Calculated properties

With SevenNet-l3i5 (machine-learned potential), we obtain for orthorhombic Nb8In (Fmmm) a bulk modulus of 162 GPa.
With SevenNet-l3i5 (machine-learned potential), we obtain for BaAsO3 (Fm-3m) a volume of 13.7 Å³/atom.
Calculations on trigonal Cd2Hg4STe5 (P3m1) with PET-OMAD-S (machine-learned potential) yield a formation energy of -0.21 eV/atom.
Calculations on orthorhombic Hg2ZnSeTe2 (Imm2) (under 4.5 GPa) with DFT (r2SCAN) yield a lattice constant a of 4.302 Å, a lattice constant b of 4.338 Å, a lattice constant c of 18.38 Å, a density of 7.756 g/cm³, a mean distance to the nearest neighbour of 2.604 Å and a shortest distance from Se to its first shell of neighbours of 2.459 Å.
Calculations on tetragonal YHfGe (P4/nmm) with DFT (PBEsol) yield a density of states within about 0.2 eV of the Fermi level of 0.814 states/eV per atom, a shear modulus (Hill average) of 47.59 GPa, a Young's modulus (Hill average) of 121.8 GPa, an elastic constant C11 of 137.8 GPa, an elastic constant C12 of 82.84 GPa and an elastic constant C13 of 51.61 GPa.
As measured, Ag3SbS3 (R3c) has a band gap of 1.91 eV (single crystal, 300 K, optical absorption edge). With AM05, we obtain for pyrargyrite (silver thioantimonite) (R3c) a calculated band gap of 1.03 eV.
Calculations on half-Heusler MgPtSn with MS1 yield a density of states within about 0.2 eV of the Fermi level of 0.418 states/eV per atom and a mean Fermi velocity of 9.826 10⁵ m/s.
With DFT (PBEsol), we obtain for rhombohedral MgIn4GaO8 (R3m) a bulk modulus of 142 GPa.
With GW (G0W0@PBEsol), we obtain for TaAs2 (P6422) (remark: doubtful) a density of states within about 0.2 eV of the Fermi level of 0.509 states/eV per atom.
Calculations on rhombohedral CaAgSeBr (R-3m) with r2SCAN+D3(BJ) yield a volume of 26.3 Å³/atom.
With MACE-MPA-0 (machine-learned potential), we obtain for orthorhombic AlB2P2As (Imm2) a shear modulus (Hill average) of 51.13 GPa, a Young's modulus (Hill average) of 130.3 GPa, a Poisson's ratio (Hill average) of 0.274, a Vickers hardness (empirical estimate) of 7.721 GPa, a longitudinal speed of sound in a polycrystal of 6.923 km/s and a transverse speed of sound in a polycrystal of 3.861 km/s.
Calculations on triclinic Zn4Si3GeN8 (P1) with DFT (r2SCAN) yield a highest zone-centre vibration of the computed cell of 919.4 cm⁻¹ and an energy of mixing from ZnSiN2 and ZnGeN2 in the Pna21 structure of 4.091 meV/atom.